First-principles data

calcite-type FeCO3 | r2SCANh | isotropic shear modulus 47.4 GPa | isotropic Young's modulus 127 GPa | isotropic Poisson's ratio 0.335 | elastic constant C11 233 GPa | elastic constant C12 123 GPa | elastic constant C13 84.2 GPa; vs lab value: shear modulus = 51 GPa (siderite, isotropic polycrystal average), Poisson's ratio = 0.32 (siderite, isotropic polycrystal average), C11 = 229 GPa (by Brillouin spectroscopy), C12 = 112 GPa (by Brillouin spectroscopy), C13 = 75 GPa (by Brillouin spectroscopy); FeCO3 (siderite, R-3c): Young's modulus = 125 GPa (film, 298 K, average, polycrystalline corrosion scale grown on carbon steel, Vickers micro-indentation)
pyrite CoS2 | RPBE | isotropic shear modulus 64.6 GPa | isotropic Young's modulus 162 GPa | isotropic Poisson's ratio 0.251 | elastic constant C11 188 GPa | elastic constant C12 68.2 GPa | elastic constant C13 68.2 GPa
smithsonite (ZnCO3) | HSE06+D3 | isotropic shear modulus 59.5 GPa | isotropic Young's modulus 156 GPa | isotropic Poisson's ratio 0.311 | elastic constant C11 275 GPa | elastic constant C12 122 GPa | elastic constant C13 84.8 GPa
ZrSi2 (Cmcm, #63) | LDA | isotropic shear modulus 106 GPa | isotropic Young's modulus 255 GPa | isotropic Poisson's ratio 0.199 | elastic constant C11 261 GPa | elastic constant C12 87.1 GPa | elastic constant C13 101 GPa; vs lab value: Young's modulus = 270 GPa (orthorhombic), Poisson's ratio = 0.22
PbF2 (Fm-3m, #225) | AM05 | isotropic shear modulus 23.7 GPa | isotropic Young's modulus 64.0 GPa | isotropic Poisson's ratio 0.350 | elastic constant C11 108 GPa | elastic constant C12 52.6 GPa | elastic constant C13 52.6 GPa; vs lab value: shear modulus = 22.97 GPa (fluorite, single crystal, 300 K, Hill average of single-crystal constants, ultrasonic pulse), Young's modulus = 60.6 GPa (β), Poisson's ratio = 0.333 (fluorite, single crystal, 300 K, Hill average of single-crystal constants, ultrasonic pulse), C11 = 88.8 GPa (cubic, single crystal, 300 K), C12 = 47.2 GPa (cubic, single crystal, 300 K)
rock-salt RbF | r2SCAN0 | isotropic shear modulus 14.6 GPa | isotropic Young's modulus 37.8 GPa | isotropic Poisson's ratio 0.298 | elastic constant C11 66.4 GPa | elastic constant C12 13.7 GPa | elastic constant C13 13.7 GPa; vs lab value: shear modulus = 12.7 GPa, Young's modulus = 33.35 GPa (NaCl structure, polycrystal, 298 K, Voigt-Reuss-Hill average of single-crystal constants, from single-crystal elastic constants), Poisson's ratio = 0.303 (rock salt, single crystal, 300 K, Hill average from single-crystal constants, ultrasonic pulse), C11 = 55.3 GPa (295 K), C12 = 12.5 GPa (rock salt, single crystal)
ZnWO4 (P2/c, #13) | r2SCAN0 | isotropic shear modulus 59.0 GPa | isotropic Young's modulus 158 GPa | isotropic Poisson's ratio 0.344 | elastic constant C11 259 GPa | elastic constant C12 116 GPa | elastic constant C13 132 GPa
skutterudite CeFe4P12 | vdW-DF3-opt2 | isotropic shear modulus 137 GPa | isotropic Young's modulus 321 GPa | isotropic Poisson's ratio 0.174 | elastic constant C11 362 GPa | elastic constant C12 65.4 GPa | elastic constant C13 65.4 GPa
LiSrAlF6 (P-31c) | HSE06+D3 | isotropic shear modulus 33.1 GPa | isotropic Young's modulus 85.3 GPa | isotropic Poisson's ratio 0.289 | elastic constant C11 109 GPa | elastic constant C12 41.6 GPa | elastic constant C13 49.4 GPa; vs lab value: Young's modulus = 109 GPa (trigonal, 300 K)
MnSiO3 (P21/c) | MS2 | isotropic shear modulus 45.5 GPa | isotropic Young's modulus 117 GPa | isotropic Poisson's ratio 0.289 | elastic constant C11 135 GPa | elastic constant C12 62.1 GPa | elastic constant C13 61.9 GPa
Ni3Sn4 (C2/m, #12) | RPBE | isotropic shear modulus 44.0 GPa | isotropic Young's modulus 113 GPa | isotropic Poisson's ratio 0.290 | elastic constant C11 160 GPa | elastic constant C12 57.9 GPa | elastic constant C13 54.7 GPa; vs lab value: shear modulus = 45 GPa, Young's modulus = 148 GPa (nanoindentation), Poisson's ratio = 0.33 (monoclinic)
cubic ZrW2O8 (P213, #198) | MS2 | isotropic shear modulus 31.9 GPa | isotropic Young's modulus 86.3 GPa | isotropic Poisson's ratio 0.354 | elastic constant C11 152 GPa | elastic constant C12 71.3 GPa | elastic constant C13 71.3 GPa; vs lab value: C11 = 128.4 GPa (alpha, cubic, 300 K, resonant ultrasound), C12 = 75.5 GPa (0 K, resonant ultrasound)
triclinic CuWO4 | RPBE (remark: it relaxed far from the starting structure) | isotropic shear modulus 27.7 GPa | isotropic Young's modulus 70.6 GPa | isotropic Poisson's ratio 0.276 | elastic constant C11 111 GPa | elastic constant C12 68.0 GPa | elastic constant C13 65.4 GPa
Sr(NO3)2 (Pa-3, #205) | BEEF-vdW | isotropic shear modulus 9.68 GPa | isotropic Young's modulus 26.0 GPa | isotropic Poisson's ratio 0.343 | elastic constant C11 35.8 GPa | elastic constant C12 23.6 GPa | elastic constant C13 23.6 GPa; vs lab value: shear modulus = 13.8 GPa (298 K, Hill average of single-crystal elastic constants), Young's modulus = 36 GPa (298 K, Hill average of single-crystal elastic constants), Poisson's ratio = 0.302 (298 K, Hill average of single-crystal elastic constants), C11 = 42.55 GPa (293 K, ultrasonic), C12 = 29.21 GPa (293 K, ultrasonic)
α-WB (I41/amd, #141) | HSE06+D3 | isotropic shear modulus 255 GPa | isotropic Young's modulus 629 GPa | isotropic Poisson's ratio 0.236 | elastic constant C11 670 GPa | elastic constant C12 259 GPa | elastic constant C13 256 GPa; vs lab value: WB (β, orthorhombic Bf CrB-type, Cmcm): Young's modulus = 608 GPa
A15 V3Si (Pm-3n) | B3LYP | isotropic shear modulus 45.4 GPa | isotropic Young's modulus 126 GPa | isotropic Poisson's ratio 0.389 | elastic constant C11 263 GPa | elastic constant C12 153 GPa | elastic constant C13 153 GPa; vs lab value: Young's modulus = 213 GPa (ultrasonic), Poisson's ratio = 0.298, C11 = 233.6 GPa (single crystal, 77 K, ultrasonic), C12 = 151 GPa (A15, single crystal, 77 K)
chalcopyrite CuGaSe2 (I-42d) | r2SCANh | isotropic shear modulus 32.7 GPa | isotropic Young's modulus 85.1 GPa | isotropic Poisson's ratio 0.299 | elastic constant C11 97.6 GPa | elastic constant C12 56.1 GPa | elastic constant C13 57.6 GPa
cubic Sc2O3 (Ia-3) | GGA-PBE | isotropic shear modulus 80.0 GPa | isotropic Young's modulus 207 GPa | isotropic Poisson's ratio 0.293 | elastic constant C11 266 GPa | elastic constant C12 118 GPa | elastic constant C13 118 GPa; vs lab value: shear modulus = 90.5 GPa (on a polycrystal), Young's modulus = 228 GPa (polycrystal, 99.8% dense, ultrasonic pulse-echo), Poisson's ratio = 0.288 (polycrystal, 99.8% dense, ultrasonic pulse-echo)
orthorhombic CsPbBr3 (Pnma, #62) | optB88-vdW (remark: it relaxed far from the starting structure) | isotropic shear modulus 6.55 GPa | isotropic Young's modulus 17.5 GPa | isotropic Poisson's ratio 0.336 | elastic constant C11 31.4 GPa | elastic constant C12 13.6 GPa | elastic constant C13 17.5 GPa; vs lab value: Young's modulus = 15.8 GPa
Sr (Fm-3m, #225) | vdW-DF3-opt2 | isotropic shear modulus 7.39 GPa | isotropic Young's modulus 18.6 GPa | isotropic Poisson's ratio 0.258 | elastic constant C11 15.7 GPa | elastic constant C12 11.4 GPa | elastic constant C13 11.4 GPa; vs lab value: shear modulus = 6.03 GPa, Young's modulus = 15.7 GPa (fcc, 300 K, annealed), Poisson's ratio = 0.28 (α (A1), 298 K), C11 = 14.7 GPa (single crystal, 298 K), C12 = 12.04 GPa (from measured phonon spectra)
B2 YMg | revTPSS | isotropic shear modulus 23.6 GPa | isotropic Young's modulus 60.0 GPa | isotropic Poisson's ratio 0.268 | elastic constant C11 56.2 GPa | elastic constant C12 36.6 GPa | elastic constant C13 36.6 GPa; vs lab value: shear modulus = 26.8 GPa (Voigt average from measured stiffnesses), C11 = 53.3 GPa, C12 = 36.4 GPa
bcc Fe | LDA | isotropic shear modulus 119 GPa | isotropic Young's modulus 308 GPa | isotropic Poisson's ratio 0.296 | elastic constant C11 360 GPa | elastic constant C12 198 GPa | elastic constant C13 198 GPa; vs lab value: shear modulus = 80 GPa (average value for common material), Young's modulus = 207 GPa (α, bcc, 298 K), Poisson's ratio = 0.28 (α, 293 K), C11 = 237 GPa (α, bcc, single crystal, 298 K), C12 = 141 GPa (α, single crystal)
CuSiO3·H2O (R-3) | HSE | isotropic shear modulus 45.1 GPa | isotropic Young's modulus 117 GPa | isotropic Poisson's ratio 0.301 | elastic constant C11 159 GPa | elastic constant C12 72.0 GPa | elastic constant C13 61.5 GPa
auricupride (Cu3Au) | GGA-PBE | isotropic shear modulus 45.9 GPa | isotropic Young's modulus 124 GPa | isotropic Poisson's ratio 0.354 | elastic constant C11 178 GPa | elastic constant C12 124 GPa | elastic constant C13 124 GPa; vs lab value: C11 = 190.7 GPa (fcc, single crystal, ordered), C12 = 138.3 GPa (fcc, single crystal, ordered); Cu3Au (fcc, Fm-3m): Young's modulus = 114.74 GPa (polycrystal)